trigonal NaGeSbTe3 (P3m1, No. 156) was studied in r2SCAN+rVV10, where its mean atomic volume equals 29.6 Å³/atom.

hexagonal WRu2B5 (P-6m2, No. 187) was studied in r2SCAN meta-GGA, where its mean atomic volume equals 9.4 Å³/atom.

monoclinic RaAc2Te3S3 (C2/m, No. 12) was studied in r2SCAN+rVV10, where its mean atomic volume equals 30.3 Å³/atom.

Within optB86b-vdW, trigonal Pb3Ti2Br4 (P-3m1, No. 164) is found to have a mean atomic volume of 25.7 Å³/atom.

tetragonal BaSr3Cu8O16 (P-4, No. 81) was studied in r2SCAN meta-GGA, where its mean atomic volume equals 12.3 Å³/atom.

Experimentally, CaBr2 (Pnnm) has a volume of 32.74 Å³/atom (diffraction). Within r2SCAN meta-GGA, CaCl2-type CaBr2 is found to have a mean atomic volume of 33.0 Å³/atom.

Within r2SCAN+U, trigonal UV2O6 (P-31m, No. 162) is found to have a mean atomic volume of 11.4 Å³/atom.

tetragonal LiPtSi4 (I4/mcm, No. 140) was studied in r2SCAN meta-GGA, where its mean atomic volume equals 14.3 Å³/atom.

Within r2SCAN+rVV10, rhombohedral Li3BaCd2P3 (R3m, No. 160) is found to have a mean atomic volume of 20.1 Å³/atom.

Within r2SCAN meta-GGA, rhombohedral NaBa(BH4)2 (R-3m, No. 166) is found to have a mean atomic volume of 10.5 Å³/atom.

half-Heusler ZrNiBi was studied in r2SCAN meta-GGA, where its mean atomic volume equals 20.2 Å³/atom.

monoclinic Cs2GeTe3 (C2/m, No. 12) was studied in r2SCAN+rVV10, where its mean atomic volume equals 44.0 Å³/atom.